Computed values

1. C12H14Cl2N2O8 (space group P-1): LDA calculated minimum direct band gap 3.147 eV
2. pavonite (AgBi3S5), (100) plane strained biaxially by +3%, remaining dimensions unchanged: AM05 calculated minimum direct band gap 0.462 eV [measured: unstrained AgBi3S5 (C2/m): band gap 0.6 eV (polycrystal, 295 K, diffuse reflectance absorption edge)]
3. Cd8Mg2S6Se3Te (space group Pm): HSEsol calculated minimum direct band gap 1.553 eV
4. Br4I2K2Te (space group C2/m), (010) plane strained biaxially by -3%, remaining dimensions unchanged: vdW-DF-cx calculated minimum direct band gap 2.086 eV